PBE+D3(BJ) predicts that AlBNP in P-6m2, no. 187 has a ΔE_f of -0.4 eV atom⁻¹. revTPSS gives PbHfSr2O6 in Fm-3m, no. 225 (remark: doubtful: it includes the strain energy of another functional's geometry) a ΔE_f of -2.5 eV atom⁻¹. PET-MAD-S 1.6 (machine-learned potential) gives AlGaIn2Sb4 in Pmm2, no. 25 (+3% uniaxial strain along [010], other dimensions held) a strain energy of 7.180 meV per atom and a longitudinal stress in uniaxial tension (+) or compression (−) of 2.357 GPa. HSEsol gives a sheet of MoSSe a calculated E_g of 2.1 eV. PBE predicts that ordered Sc0.5Ga0.5N in P3m1, no. 156 has a conduction-band effective mass of 0.27 m_0. Measurements on unstrained InKTe2 (I4/mcm) find a volume of 33.78 Å³/atom (296 K, diffraction). PET-MAD-S 1.6 (machine-learned potential) predicts that InKTe2 in I4/mcm, no. 140 (+1.5% biaxial strain in the (110) plane) has a volume of 36 Å3/atom. r2SCAN gives Be4CdS3Se2 in R3m, no. 160 a conduction-band effective mass of 0.50 m_0. rev-vdW-DF2 predicts that ZrSnS2Se2 in P-3m1 (remark: doubtful: it includes the strain energy of another functional's geometry) has a ΔE_f of -1.0 eV atom⁻¹. r2SCAN gives ordered Si0.5Ge0.5 in P21/m, no. 11 (-2% biaxial strain in the (001) plane) a hole effective mass (harmonic mean over directions) of 0.172 m_0, a strain energy of 10.88 meV per atom and a direction-averaged in-plane stress σ_ip (positive for tension) of -4.175 GPa. r2SCAN gives Nb2TiZrN4 in R3m, no. 160 (-1% biaxial strain in the (0001) plane) (remark: doubtful) a strain energy of 3.276 meV per atom. PBE predicts that CoAl3 in P42/mnm has a ρ of 3.772 g/cm3, an average nearest-neighbor distance of 2.366 Å, a unit-cell parameter a of 6.266 Å, a unit cell dimension c of 6.275 Å and an avg. 1NN shell distance (Al site) of 2.639 Å. GW (G0W0 from PBE) gives Be4Se3S in P-43m (-3% biaxial strain in the (111) plane) a calculated direct band gap of 3.397 eV. Measurements on unstrained GeSe (orthorhombic) find a band gap of 1.2 eV (approximate value). HSE06 predicts that GeSe (germanium monoselenide) in Fm-3m, no. 225 (on the lattice of SnSe) has a calculated E_g of 0.7 eV. MACE-MPA-0+D3(BJ) (machine-learned potential) predicts that monoclinic NiP2 in C2/c (-0.8% biaxial strain in the (100) plane) (remark: without LO-TO splitting) has an ω_max(Γ) of 420 1/cm. HSE06@PBE gives Mg4Se3Te in P3m1 (+0.8% uniaxial strain along [1-100]) a calculated E_g of 2.4 eV. PBEsol predicts that CdMg5O6 in C2/m, no. 12 has a conduction-band effective mass of 0.32 m_0. SevenNet-l3i5 (machine-learned potential) predicts that ZnPdPtCo in Pmm2, no. 25 (-1% biaxial strain in the (100) plane) has a volume of 14 Å3/atom. r²SCAN+D3(BJ) gives WMo3S8 in Pmm2 a hole effective mass (harmonic mean over directions) of 0.708 m_0. PET-MAD-S 1.6 (machine-learned potential) predicts that WMo3N4 in C2/m (+2.4% biaxial strain in the (100) plane) has a strain energy of 16.22 meV per atom and a direction-averaged in-plane stress σ_ip (positive for tension) of 10.69 GPa. LDA (VWN) gives TiNb2CN2 in P-3m1 a mean density of states in a window of roughly ±0.2 eV centred on E_F of 0.438 states/eV per atom. SevenNet-l3i5+D3(BJ) (machine-learned potential) gives CdHgZn2S4 in P3m1 (remark: without LO-TO splitting) an ω_max(Γ) of 329 1/cm. PBE+D3(BJ) gives AlCuCl2Br2 in Cm, no. 8 (remark: doubtful) a hole effective mass (harmonic mean over directions) of 2.826 m_0. MACE-MPA-0 (machine-learned potential) gives MgCdZnO3 in P3m1 a G_Hill of 27.38 GPa, an E_VRH of 75.53 GPa, a C11 of 142.6 GPa, a C12 of 79.53 GPa, a C13 of 82.19 GPa and a C33 of 168.5 GPa. r2SCAN gives Ti2MnO5 in Cmcm, no. 63 a magnetization M of 0.0 μB/atom.